DFT results

According to PBEsol, Y₈Te₃ (R-3m) has a N(E) within ~0.4 eV of EF of 1.129 states/eV per atom.
At the PBEsol level, Mo₄V₃ (R-3) shows a N(E) within ~0.4 eV of EF of 0.708 states/eV per atom.
At the r²SCAN+D3(BJ)-ATM level, Ga₂MgAg₂Y₂ (P1) (Cm order) shows a N(E) within ~0.4 eV of EF of 0.532 states/eV per atom.
According to r2SCAN, Al₃NiPdPtZr₃ (P-6) has a N(E) within ~0.4 eV of EF of 0.430 states/eV per atom.
At the optPBE-vdW level, In₈CuBiNi₂ (P422) shows a N(E) within ~0.4 eV of EF of 0.511 states/eV per atom.
According to r²SCAN-L, Al₅B₂N₅P₂ (R3m) has a N(E) within ~0.4 eV of EF of 0.262 states/eV per atom.
According to r2SCAN, Zn₆RuFe (Cmcm) (+1.5% shear strain between [010] and [001]) has a N(E) within ~0.4 eV of EF of 0.276 states/eV per atom, a maximum spin magnetic moment on a single atom of 2.485 Bohr magnetons, an E(ε) − E(0) of 0.815 meV per atom and a shearing stress of 1.304 GPa.
At the r2SCAN level, Al₂Cu₄MnMg (P4/mmm) (remark: not the ground state) shows a N(E) within ~0.4 eV of EF of 0.278 states/eV per atom and a maximum spin magnetic moment on a single atom of 3.834 Bohr magnetons.
At the HSE06 level, MnRu (P4/mmm) (remark: doubtful: it relaxed to a cell whose proportions differ from the given one's by over 8%) shows a N(E) within ~0.4 eV of EF of 0.505 states/eV per atom, a spin polarisation in the vicinity of the Fermi level of -16.29 %, a G_Hill of 43.28 GPa, a Hill Young's modulus EH of 117.8 GPa, a maximum spin magnetic moment on a single atom of 4.364 Bohr magnetons and a Hill-averaged Poisson ratio of 0.361.
According to LDA+SOC, Al₇Co₂Fe₂ (C2/m) has a N(E) within ~0.4 eV of EF of 0.685 states/eV per atom, a maximum spin magnetic moment on a single atom of 0.844 Bohr magnetons and a largest orbital moment magnitude on any atom of 0.030 Bohr magnetons.
According to r²SCAN+rVV10, PtSe2O6F2 (P-3) has a N(E) within ~0.4 eV of EF of 0.359 states/eV per atom.
According to r2SCAN, Sn₇Si₂C₃ (P3m1) (at 6 GPa) has a N(E) within ~0.4 eV of EF of 0.350 states/eV per atom.
According to r2SCAN, Al₃Co₂Fe₂Si (P4/mmm) (P4/mmm order with 8% unlike pairs) (remark: doubtful) has a N(E) within ~0.4 eV of EF of 0.579 states/eV per atom and a maximum spin magnetic moment on a single atom of 0.625 Bohr magnetons.
At the LDA level, MoVO₅ (P4/n) shows a N(E) within ~0.4 eV of EF of 0.245 states/eV per atom, a spin polarisation in the vicinity of the Fermi level of 22.01 % and a maximum spin magnetic moment on a single atom of 0.400 Bohr magnetons. Measurements on it find an ordered moment of 0.41 μB (for V, 2 K, neutron powder diffraction).
According to HISS, SnReTeS₂Se (Cm) (+3% biaxial strain in the (010) plane) has a N(E) within ~0.4 eV of EF of 0.261 states/eV per atom.
According to rSCAN, Ir₂Cr (I4/mmm) has a N(E) within ~0.4 eV of EF of 0.925 states/eV per atom.